Cs1 Ge2 La1 O6 (C2/c) by DFT-HSE06 => theoretical E<sub>g</sub>^dir 5.42 eV, theoretical E<sub>gap</sub> with SO coupling 5.41 eV
Tl2MnCl3F (Immm) by r2SCAN+U+rVV10 => critical temperature for antiferromagnetic order 38 K, mean-field ordering temperature 97 K, Weiss temperature -103 K, magnon bandwidth 10 meV, maximum magnon propagation speed 6.2 km/s
LaCuZnAs2 (P3m1) by DFT-HSE06 => theoretical band gap 0.46 eV
Co1 S5 Y6 (C2/m) by DFT-r2SCAN => theoretical full band gap of the gapped spin channel 0.36 eV
B4 Ti1 V2 (Immm) by DFT-r2SCAN => imaginary part of the interband dielectric function at 0.5 eV 70, imaginary part of the interband dielectric function at 0.75 eV 52, imaginary part of the interband dielectric function at 1 eV 41, imaginary part of the interband dielectric function at 1.25 eV 31, imaginary part of the interband dielectric function at 1.5 eV 30, imaginary part of the interband dielectric function at 2 eV 21
Al2 Cu3 Zr3 (P6<sub>3</sub>/mcm) by DFT-r2SCAN => DOS at E<sub>F</sub> 0.72 per eV per atom
As3 Eu3 O1 Ta1 (Pnma) by r2SCAN+rVV10 => opaque-surface solar absorptance α<sub>sol</sub> 70 %, visible transmittance T<sub>vis</sub> at a film thickness of 10 nm 50 %, width of the photon-energy range with hyperbolic dispersion 0.00 eV, average interband ε₂ between 800 and 2500 nm 8.5
B2 Ga1 Ru5 Zr2 (P4/mbm) by DFT-r2SCAN => Re ε<sub>r</sub> at 633 nm wavelength 10, ε″(633 nm) 20
KPbBiCl6 (P-31c) by r2SCAN+rVV10 => average QTAIM charge of K 0.87 e, average QTAIM charge of Pb 1.35 e, average QTAIM charge of Bi 1.77 e, average QTAIM charge of Cl -0.66 e
Cl3 Co1 Cs1 (P6<sub>3</sub>/mmc) by r2SCAN+U+rVV10 shifted to the HSE06 gap => ordinary refractive index at 589 nm 1.77, RI at 589 nm (along c) 1.80; vs experiment: refractive index = 1.696 (at 589 nm, in the basal plane, grain immersion in white light), refractive index = 1.772 (at 589 nm, along c, grain immersion in white light)
Ag6 Mg1 Sn2 (P4<sub>2</sub>/mnm) by DFT-r2SCAN => R(450 nm) 66 %, R(550 nm) 68 %, R(633 nm) 71 %, R(650 nm) 71 %
BaYAgTe2Se (Cmcm) by r2SCAN+rVV10 => electron effective mass 0.53 m0
Ca1 Cl3 H4 N1 (Pmc2<sub>1</sub>) by DFT-r2SCAN => dE_g/dP 95.5 meV/GPa, theoretical ∂E<sub>g</sub>/∂(ln V) -2.62 eV, theoretical derivative of the smallest direct gap with respect to ln V -2.62 eV, modulus of hydrostatic compression 27.5 GPa
F1 O1 V1 (P2<sub>1</sub>/c) by r2SCAN+U => average QTAIM atomic volume of V 8.0 Å³, average QTAIM atomic volume of O 11.0 Å³, average QTAIM atomic volume of F 11.5 Å³
Br8 Sc1 Sn2 Tl1 (P-1) by r2SCAN+rVV10 => tin 5p occupation number per atom 1.5, bromine 4p occupation number per atom 5.4, centroid of the occupied Br 4p PDOS (E<sub>VBM</sub> = 0) -2.02 eV
Hf8In2C3N3 (P-3m1) by DFT-r2SCAN => optical absorption per unit volume of a small spherical particle in water between 400 and 700 nm 17 μm²/μm³, optical absorption per unit volume of a small spherical particle in water between 700 and 1350 nm 5.2 μm²/μm³
F6 Na2 Pb1 Sn1 (R3) by r2SCAN shifted to the HSE06 gap + SOC => ordinary refractive index at 589 nm 1.72, RI at 589 nm (along c) 1.71
Cl1 Cs2 I3 Sn1 (Immm) by r2SCAN+rVV10 shifted to the HSE06 gap => long-wavelength refractive index 2.22, clamped-ion dielectric permittivity ε(∞) 4.94, real refractive index (589 nm) 2.24, Δn (long-wavelength limit) 0.516, double refraction for 589 nm light 0.326, direct absorption onset at α = 1 μm⁻¹ 1.37 eV
CuHg2GaSe4 (I-42m) by r2SCAN+rVV10 => copper 3d occupation number per atom 9.8, DOS-weighted average of E − E<sub>F</sub> over occupied Cu 3d states -1.67 eV, mercury 5d occupation number per atom 10, DOS-weighted average of E − E<sub>F</sub> over occupied Hg 5d states -7.05 eV, gallium 4s occupation number per atom 1.1, DOS-weighted average of E − E<sub>F</sub> over occupied Ga 4s states -7.90 eV
Mg1 Rb2 S4 Si1 (Fddd) by r2SCAN+rVV10 shifted to the HSE06 gap => direct absorption onset at α = 1 μm⁻¹ 4.79 eV, theoretical offset of the absorption onset above the band gap 0.72 eV, direct absorption onset at α = 10 μm⁻¹ 5.16 eV, α at 589 nm (direct transitions only) 0.00 per μm, limiting efficiency of a 0.5-micrometre-thick solar cell based on the direct absorption spectrum 0.0 %
YOI (P4/nmm) by r2SCAN+rVV10 => electron density-of-states effective mass 5.9 m0, 300 K effective density of conduction-band states N<sub>C</sub> 3.6e+20 cm^-3, energy offset of the second conduction band from the first 0.00 eV, hole mass 0.70 m0, m<sub>h</sub>* (DOS) 3.7 m0, N<sub>v</sub> at room temperature 1.8e+20 cm^-3
Pd2 Te2 Y5 (Cmce) by r2SCAN+rVV10 => unscreened Drude plasma energy 1.99 eV, smallest principal Drude plasma energy ħω_p 1.51 eV, lowest-energy plasmon 14.27 eV, localized surface plasmon resonance quality factor −ε<sub>1</sub>/ε<sub>2</sub> at 633 nm 0.14, opaque-surface solar absorptance α<sub>sol</sub> 53 %, visible transmittance T<sub>vis</sub> at a film thickness of 10 nm 52 %
C<sub>12</sub>H<sub>16</sub>N<sub>2</sub>O<sub>5</sub>S (P-1) by r2SCAN+rVV10 shifted to the HSE06 gap => long-wavelength refractive index 1.68, clamped-ion dielectric permittivity ε(∞) 2.82, real refractive index (589 nm) 1.71, Δn (long-wavelength limit) 0.274, double refraction for 589 nm light 0.311, V-number 29
Cu3 Rb1 S2 (C2/m) by DFT-r2SCAN => stiffness matrix element C<sub>11</sub> 107 GPa, stiffness matrix element C<sub>12</sub> 27.0 GPa, stiffness matrix element C<sub>13</sub> 28.7 GPa, stiffness matrix element C<sub>22</sub> 97.4 GPa, stiffness matrix element C<sub>23</sub> 29.0 GPa, stiffness matrix element C<sub>33</sub> 72.1 GPa
Ge5 Sc6 (Ibam) by DFT-r2SCAN => PDOS(E<sub>F</sub>) of scandium 3d orbitals per eV per atom of Sc 0.61, PDOS(E<sub>F</sub>) of germanium 4s orbitals per eV per atom of Ge 0.014, PDOS(E<sub>F</sub>) of germanium 4p orbitals per eV per atom of Ge 0.31
La1 N2 O1 Ta1 (P2<sub>1</sub>/c) by DFT-r2SCAN => c-axis hole mass m<sub>h</sub>,c 1.8 m0, effective hole mass parallel to a 2.4 m0, b-axis hole effective mass 2.6 m0
O5 Tl4 U1 (I4/m) by DFT-r2SCAN => theoretical band gap 1.44 eV
C<sub>4</sub>H<sub>6</sub>Ag<sub>2</sub>F<sub>6</sub>O<sub>7</sub>S<sub>2</sub> (P-1) by r2SCAN+rVV10 => stiffness matrix element C<sub>24</sub> 0.2 GPa, stiffness matrix element C<sub>25</sub> 1.6 GPa, stiffness matrix element C<sub>26</sub> -4.3 GPa, stiffness matrix element C<sub>34</sub> -1.6 GPa, stiffness matrix element C<sub>35</sub> 1.7 GPa, stiffness matrix element C<sub>36</sub> 1.5 GPa
Pt9 Sc1 Sn2 (P4/mmm) by DFT-r2SCAN => R(450 nm) 61 %, R(550 nm) 63 %, R(633 nm) 58 %, R(650 nm) 56 %
Ag1 I4 K5 (I4/mmm) by r2SCAN+rVV10 => electron density-of-states effective mass 1.7 m0, 300 K effective density of conduction-band states N<sub>C</sub> 5.8e+19 cm^-3, energy offset of the second conduction band from the first 0.97 eV, hole mass 2.8 m0, m<sub>h</sub>* (DOS) 2.7 m0, N<sub>v</sub> at room temperature 1.1e+20 cm^-3
Br6 H1 Tc1 Tl1 (P1) by r2SCAN+rVV10 => average spin moment m<sub>s</sub> per Tc site including the moments it induces 3 μB
At1 Fr2 O6 Rb3 (C2/m) by DFT-r2SCAN => energy above the ground-state hull 0.0 meV/atom, crystallographic density D<sub>x</sub> 6.30 g/cm^3, heat of formation with spin-orbit effects included -1.122 eV atom⁻¹